Crystal, Symmetry, Case, Method, Result, measured
Hf3CoRh2Bi3, I-4m2, "(100) surface, no spin", r2SCAN, surface energy σ 1.51 J/m^2, -
Bi4Ti3O12, Aea2, -, r2SCANh, calculated minimum direct energy gap 3.85 eV; calculated energy gap including spin-orbit interaction 3.43 eV; calculated density 7.99 g cm⁻³; formation energy ΔEcp relative to the most competing phases -13 meV atom⁻¹, "band gap = 3.33 eV (orthorhombic layered perovskite (Aurivillius), powder, UV-vis diffuse reflectance spectroscopy), density = 7.85 g/cm³ (orthorhombic)"
Sb2As4Te3, "P-3m1, No. 164", -, r2SCAN+D4, calculated density 6.43 g cm⁻³; formation energy ΔEcp relative to the most competing phases 110 meV atom⁻¹; electronic DOS g(EF) 0.05 per eV per atom, -
NaCu2VS4, P-42m, -, r2SCAN, calculated density 2.77 g cm⁻³; formation energy ΔEcp relative to the most competing phases 16 meV atom⁻¹; cohesive energy Ec 4.05 eV per atom, -